RPBE predicts that HfTiVN3 (No. 156) has a calculated bandgap of 0.00 eV.
LAK predicts that TiS (P63/mmc) (+3% uniaxial strain along [11-20]) has a calculated bandgap of 0.00 eV.
Experimentally, BaZr0.5Ti0.5O3 (alloy, Pm-3m) has a band gap of 3.3 eV (diffuse reflectance). PW91 predicts that ordered BaZr0.5Ti0.5O3 (No. 225) has a calculated bandgap of 2.38 eV.
GW (G0W0 from PBE) gives SiWO5 (No. 6) a calculated bandgap of 4.33 eV.
PBEsol+D3 predicts that ordered Cd0.5Hg0.5S0.5Te0.5 (No. 160) (under +1.5% shear between [1-100] and [0001]) has a calculated bandgap of 0.00 eV.
rVV10 gives HfMo3Te8 (Pm) a calculated bandgap of 0.00 eV.
GGA-PBE gives Cu3Se2Te (No. 156) (under biaxial strain of +1% in the (0001) plane) a calculated bandgap of 0.00 eV.
HSE06@PBE predicts that Zr3HfO8 (P4/mmm) (at 4.5 GPa) has a calculated bandgap of 5.42 eV.
PW91 gives ordered Sc0.5Ga0.5N (No. 166) a calculated bandgap of 1.49 eV.
LDA+U predicts that NbAu2 (No. 191) (under 3 GPa pressure) has a calculated bandgap of 0.00 eV.
Experimentally, FePd3 (Pm-3m) has a band gap of 0 eV (a metal, no gap). GGA-PBEsol gives FePd3 (P4/mmm) (remark: not the ground state) a calculated bandgap of 0.00 eV.
SCAN predicts that YAlPAs (No. 160) has a calculated bandgap of 1.72 eV.
HSEsol predicts that rock-salt MgS (Fm-3m) has a calculated bandgap of 3.75 eV.
As measured, PbO (P4/nmm) has a band gap of 1.94 eV (an indirect gap, at 300 K, by optical absorption, on a single crystal). HSE06@PBE gives alpha-plumbous oxide (No. 129) (under biaxial strain of -1% in the (001) plane) a calculated bandgap of 1.88 eV.
Experimentally, CdIn2Se4 (α, P-42m) has a band gap of 1.48 eV (indirect, optical absorption). PBE0@PBE predicts that cadmium indium selenide (CdIn2Se4) (No. 40) has a calculated bandgap of 1.97 eV.
PW91 predicts that Cd7ZnS8 (P3m1) has a calculated bandgap of 1.25 eV.
GGA-PBEsol gives ordered Mg0.75Zn0.25O (No. 221) a calculated bandgap of 2.06 eV.
GGA-PBE gives titanium orthosilicate (TiSiO4) (No. 65) (uniaxial strain ∥ [100]: +1.6%) a calculated bandgap of 1.10 eV.
Measurements on unstrained SnS2 (2H polytype, hexagonal layered, P-3m1) find a band gap of 2.48 eV (single crystal, 0 K, FTIR optical absorption). GGA-PBEsol gives 2H-stannic sulfide (under +3.6% shear between [1-100] and [0001]) a calculated bandgap of 1.10 eV.
HSEsol gives Al2PSb (P3m1) (on the lattice of Ga2PSb) a calculated bandgap of 0.95 eV.
GGA-PBEsol predicts that CsInClBr (No. 99) has a calculated bandgap of 2.50 eV.
HSE06@PBE predicts that a nanosheet of indium(II) telluride (InTe) (with the lattice vectors of InSe) has a calculated bandgap of 1.71 eV.
GGA-PBE predicts that Cs4WTeO6 (No. 143) has a calculated bandgap of 2.25 eV.
revTPSS predicts that ordered Mg0.5Cd0.5SnO2 (No. 6) has a calculated bandgap of 0.53 eV.